Sr5Cd2Sb5F (Cmcm): calculated and measured properties

Volume. Calculations give 29.93 Å³/atom with r2SCAN+rVV10. Experiment gives 29.84 Å³/atom (120 K, diffraction).